Calculated properties

ZnCo5Al3Si6 (P31m), far pair by DFT-r2SCAN -> cell length a 6.895 Å, lattice parameter c 9.154 Å, shortest Zn···Zn pair distance d_min 4.577 Å
TaPtSe2Te2 (P-3m1) by r2SCAN+rVV10 -> cell length a 3.711 Å, lattice parameter c 12.34 Å
alpha-V2O5, Ru-on-vanadium substitution (Ru(V)), 1 in 8 by DFT-r2SCAN -> cell length a 3.592 Å, lattice parameter b 11.58 Å, lattice parameter c 4.269 Å, average distance from the dopant site to its 5 nearest neighbors 1.885 Å, relative change in volume per atom -0.446 %
Al12Mo (Im-3) by DFT-r2SCAN -> cell length a 7.536 Å; vs measured: a = 7.575 Å (body-centred cubic)
Lu2Te3 (R-3) by DFT-HSE06 -> cell length a 7.458 Å, lattice parameter c 21.36 Å, volumetric mass density 7.094 g cm⁻³, avg. NN distance r_NN 3.010 Å, smallest interatomic separation 3.006 Å; vs measured: Lu2Te3 (orthorhombic, Fddd): density 7.8 g/cm³ (298 K)
FeCaO2Cl (C2/m) by DFT-r2SCAN (remark: not the ground state) -> cell length a 10.06 Å, lattice parameter b 3.821 Å, lattice parameter c 8.744 Å; vs measured: a = 9.969, b = 3.811, c = 8.735 Å (single crystal, 295 K, single-crystal X-ray diffraction, on the paper's own axes)
Zn7BeTe8 (Amm2), Sb-on-Te substitution (Sb(Te)) (site 3 of 4), 6.25% Sb by DFT-r2SCAN -> cell length a 8.506 Å, lattice parameter b 8.552 Å, lattice parameter c 12.19 Å, average distance from the dopant site to its 4 nearest neighbors 2.560 Å, relative change in volume per atom -0.262 %
Cu4Ni (I4/mmm) by DFT-r2SCAN -> cell length a 2.515 Å, lattice parameter c 17.70 Å
Al5P2As2Sb (Cm) by DFT-r2SCAN -> cell length a 13.34 Å, lattice parameter b 4.025 Å, lattice parameter c 9.864 Å
L12 Al3Ti, Pb-on-Al substitution (Pb(Al)), 1 in 24 by DFT-r2SCAN -> cell length a 3.987 Å, average distance from the dopant site to its 12 nearest neighbors 2.903 Å, relative change in volume per atom 2.343 %
Ag2HPO4 (P3112), Pb-on-Ag substitution (Pb(Ag)) (5-fold site), 1 in 6 by DFT-r2SCAN -> cell length a 6.544 Å, lattice parameter c 8.325 Å, average distance from the dopant site to its 2 nearest neighbors 2.372 Å, relative change in volume per atom 3.765 %
VNbO5 (Pnma), Al-on-vanadium substitution (Al(V)), 1 in 4 by DFT-r2SCAN -> cell length a 11.96 Å, lattice parameter b 5.572 Å, lattice parameter c 6.977 Å, average distance from the dopant site to its 4 nearest neighbors 1.743 Å, relative change in volume per atom 0.684 %